{"formula": "Cs2RhOCl5", "sg": "#63", "xc": "r2SCAN+rVV10", "ΔE_f [eV per atom]": -1.46}
{"formula": "KNbWO6", "sg": "#143", "xc": "DD-r2SCANH with spin-orbit coupling", "smallest vertical gap relative to the band gap E_g, both from DD-r2SCANH [eV]": 0.04}
{"formula": "TbB4", "sg": "P4/mbm", "case": "no spin", "xc": "PBE", "ΔE_f [eV per atom]": -0.60}
{"formula": "Rb2AgCoCl6", "sg": "#123", "xc": "r2SCAN+U+rVV10", "largest atom-resolved magnetic moment [Bohr magnetons]": 2.60, "magnetisation μ_0M [T]": 0.00, "absolute DOS spin polarization at E_F [%]": 0.0, "E(lowest non-FM order) − E(FM) [meV per magnetic atom]": -7}
{"formula": "Ac2O2S", "sg": "P-3m1", "xc": "r²SCAN", "crystal density [g cm⁻³]": 7.77, "formation energy with respect to competing phases [meV per atom]": -117, "cohesive energy of the solid [eV per atom]": 6.55}
{"formula": "KBaFe2O6", "sg": "#123", "xc": "r²SCAN", "cell volume per atom [Å³ per atom]": 11.6}
{"formula": "TbNiGa", "sg": "#62", "xc": "PBE", "remark": "4f levels left out", "theoretical electronic band gap [eV]": 0.00}
{"formula": "triclinic RuP4", "xc": "r²SCAN", "cell volume per atom [Å³ per atom]": 15.6, "experimental value": "volume = 15.44 Å³/atom (diffraction)"}
{"formula": "IrAsTe", "sg": "#31", "xc": "HSE06", "theoretical electronic band gap [eV]": 0.71}
{"formula": "K2Ca3Ge8", "sg": "#12", "xc": "r²SCAN", "crystal density [g cm⁻³]": 1.94, "cohesive energy of the solid [eV per atom]": 3.19}
{"formula": "SbF3", "sg": "#40", "xc": "r2SCAN+rVV10", "theoretical direct band gap [eV]": 5.53}
{"formula": "K2BaSbH", "sg": "#127", "xc": "HSEsol", "theoretical electronic band gap [eV]": 1.10}
{"formula": "NbBeGe", "sg": "#62", "xc": "r²SCAN", "bulk modulus [GPa]": 164}
{"formula": "PtIBr", "sg": "#7", "xc": "r2SCAN+D4", "theoretical electronic band gap [eV]": 0.76}
{"formula": "GaAlN2", "sg": "P3m1", "xc": "PBE", "net magnetization [Bohr magnetons per atom]": 0.00}
{"formula": "NdAgSe2", "sg": "#113", "xc": "r2SCAN+rVV10", "crystal density [g cm⁻³]": 6.50, "formation energy with respect to competing phases [meV per atom]": 28}